HSE06 predicts that chalcopyrite cadmium germanium diarsenide has a calculated smallest direct gap of 0.459 eV. Experimentally, CdGeAs2 (I-42d) has a band gap of 0.53 eV (chalcopyrite, 298 K).
HSE06@PBE gives the (110) surface of zinc-blende GaP (F-43m) (11.5 Å film) an electron affinity of 4.0 eV. When it is measured, the electron affinity is 3.74 eV ((110) face, photoemission ionisation energy less the band gap).
PBEsol predicts that Al incorporated on the In sublattice in In2 Pt1 (Fm-3m) (substituted fraction x = 1/16) has a density of states within about 0.4 eV of the Fermi level of 0.416 states/eV per atom.
r2SCAN+rVV10 predicts that a wolframite-type indium orthotantalate(001) slab (5.2 Å thin film) has a surface energy of 1.6 J/m2.
PBE predicts that a neutral vacant F site in Ca3 F8 Pb1 (Pm-3m) (24-atom simulation cell) has a net spin moment of the cell of 1 μB and a largest spin moment on one atom of 0.241 μB.
LDA gives the (100) surface of Ti8CN3 (Cmmm) (10.4 Å film) a work function of 2.9 eV.
PET-MAD-S 1.6+D3(BJ) (machine-learned potential) gives Ag2 Ge1 S3 (Cmc21) a volume of 22 Å³/atom. In experiments on it, the volume is 22.06 Å³/atom (diffraction).
r²SCAN predicts that an ordered Si0.5Ge0.25Sn0.25(11-20) slab (P3m1) (H-terminated 8.2 Å slab) has an ionization energy of 4.9 eV.
LDA gives a sheet of CdPb3O4 (P4mm) (2 layers) (remark: doubtful) an electron affinity of 3.0 eV.
AM05 predicts that Mo incorporated on the Ti sublattice (next to 6 N) in C1 N2 Ti3 (P-3m1) (doped with 16.7% molybdenum) has a density of states within about 0.4 eV of the Fermi level of 0.378 states/eV per atom.
optB88-vdW gives a sheet of NiClI (R3m) (1 layer) (remark: doubtful) an electron affinity of 4.8 eV.
PBE gives an Al3 Cu2(10-10) slab (P-3m1) (10.8 Å thin film) a density of states within about 0.2 eV of the Fermi level of 0.374 states/eV per atom.